Calculated properties

crystal  space group  case  theory  remark  result  experiment
ordered K$_{0.5}$Rb$_{0.5}$IO$_3$  Pm, No. 6  -  PBEsol  -  volume 17.5 Å^3/atom  -
SnSi7C8  R3m  -  LDA  -  volume 10.8 Å^3/atom  -
AlZn$_2$KS$_4$  I-42m, No. 121  -  PET-MAD-S 1.6+D3(BJ) (machine-learned potential)  -  compression modulus 49 GPa  -
NbH  Cccm, No. 66  -  HSE06  doubtful: it includes the strain energy of another functional's geometry  formation energy per atom -0.33 eV per atom  -
ZnSiAs$_2$  R3m, No. 160  ε$_{biax}$ = +2% in the (11-20) plane  SG4  -  density of states within about 0.2 eV of the Fermi energy 0.164 states/eV per atom; average Fermi velocity 4.555 10⁵ m/s; ΔE vs. the undeformed cell 5.857 meV/atom; avg. in-plane stress (+ = tension) 2.147 GPa  -
SNF  P-42$_1$c, No. 114  at a pressure of 2 GPa  rVV10  -  volume 13.4 Å^3/atom  -
SnAl$_2$ZnN$_4$  I-4, No. 82  -  mBEEF  -  volume 11.8 Å^3/atom  -
ordered CuIn$_{0.5}$Ga$_{0.5}$Te$_2$  I-4, No. 82  under biaxial strain of +2.25% in the (110) plane, other dimensions fixed  r2SCAN  -  ΔE vs. the undeformed cell 10.52 meV/atom; avg. in-plane stress (+ = tension) 2.469 GPa  -
Ga$_4$In$_2$AsP$_3$Sb$_2$  C2, No. 5  -  PBEsol+SOC  doubtful: the gap is so narrow that the bands may be crossed or inverted  calculated energy band gap 0.04 eV  -
MoN  P6$_3$/mmc, No. 194  -  LDA (VWN)  -  density of states within about 0.2 eV of the Fermi energy 0.388 states/eV per atom  -
Zn$_2$SrN$_2$  P-3m1, No. 164  -  HSE06@PBE  -  calculated smallest direct gap 1.786 eV  band gap = 1.6 eV (powder)
SrNa2SiS3Se  Cm  -  LDA  doubtful: it includes the strain energy of another functional's geometry  formation energy per atom -1.35 eV per atom  -
TlMgRbF$_4$  I4mm, No. 107  -  PBEsol  -  volume 16.2 Å^3/atom  -
ordered Ga$_2$CS$_{0.5}$Se$_{0.5}$  I-4, No. 82  at the lattice parameters of Al$_4$C$_2$SSe  r2SCAN  -  mean nearest-neighbour distance 2.079 Å; ⟨d⟩ from the Ga site to its 2 NNs 1.963 Å  -
ordered In$_{0.5}$GaAl$_{0.5}$O$_3$  R-3, No. 148  ε$_{biax}$ = +1.5% in the (0001) plane  DD-RSH-CAM  -  calculated smallest direct gap 5.733 eV  -
PbSe$_2$  Pa-3, No. 205  -  HSE06  -  lowest zone-center optical phonon frequency (negative if imaginary) 17.76 cm-1  -
AgPdSc$_2$  Immm, No. 71  -  SevenNet-0 (machine-learned potential)  -  volume 19.3 Å^3/atom  -
Si4C3Ge  I-42m  +1% uniaxial strain along [110]  vdW-DF3-opt2  -  volume 12.7 Å^3/atom  -
Zn$_2$CdBe$_2$S$_5$  R3m, No. 160  -  AK13  -  calculated energy band gap 3.65 eV  -
ordered Mg$_{0.5}$Hg$_{0.5}$S  P-4m2, No. 115  -3% axial strain along [100] at fixed cross-section  r2SCAN  -  mean nearest-neighbour distance 2.452 Å; smallest first-neighbour distance of sulfur 2.419 Å; maximum first-shell bond length around sulfur 2.548 Å  -
GaIr$_3$Ti$_2$  P4/mmm, No. 123  -  HSE06  doubtful: the cell is unstable against strain in DFT  elastic stiffness coefficient c$_{11}$ 111.7 GPa; elastic stiffness coefficient c$_{12}$ 464.1 GPa; elastic stiffness coefficient c$_{13}$ 148.1 GPa; elastic stiffness coefficient c$_{33}$ 465.2 GPa; elastic stiffness coefficient c$_{44}$ 91.30 GPa  -
KCdGaTe3  P1  -  PBEsol  -  formation energy per atom -0.45 eV per atom  -
Mg2Rh  C2/c  -  HSE06  without LO-TO splitting  highest optical phonon frequency at Γ 381 cm-1  -
GaCd$_2$LiSe$_4$  I-4, No. 82  -  HSE06  -  calculated smallest direct gap 2.236 eV  -
IrN$_2$  P2$_1$/c, No. 14  +2.4% [010] uniaxial strain  r2SCAN  without LO-TO splitting  highest optical phonon frequency at Γ 873 cm-1  -
CuAgYMg  F-43m, No. 216  -  LAK  -  volume 20.8 Å^3/atom  -
RuPbTeO$_6$  P312, No. 149  -  MACE-MPA-0 (machine-learned potential)  without LO-TO splitting  highest optical phonon frequency at Γ 569 cm-1  -
SnMg$_3$Te$_4$  P4/mmm, No. 123  -  HSE12s  -  volume 27.7 Å^3/atom  -
MoY$_6$O$_{12}$  R-3, No. 148  [11-20], [1-100] shear strain component = +1.5%  HSE06  -  calculated energy band gap 3.64 eV  -
AgCoTe$_4$  P2/m, No. 10  at a pressure of 1 GPa  HISS  -  density of states within about 0.2 eV of the Fermi energy 0.256 states/eV per atom  -
Ba2TiMnSe6  P-3m1  -  SCAN  not the ground state  density of states within about 0.2 eV of the Fermi energy 0.215 states/eV per atom; spin polarisation near the Fermi level 43.18 %; max. atomic spin moment m$_s$ 3.264 μ_B  -
ordered Zn$_{0.25}$Cd$_{0.25}$Hg$_{0.5}$S  I-4, No. 82  -  Stillinger-Weber (force field)  -  polycrystalline shear modulus in the Voigt-Reuss-Hill approximation 26.42 GPa; polycrystalline Young's modulus (Hill) 69.94 GPa; largest normal-mode wavenumber at the simulation cell's Brillouin-zone center 416.8 cm-1; excess enthalpy over a mechanical mixture of I-42d CdHgS$_2$ and I-42d ZnHgS$_2$ 4.771 meV/atom; Poisson's ratio (Voigt–Reuss–Hill average) 0.324; longitudinal wave velocity of the polycrystalline aggregate 4.040 km/s  -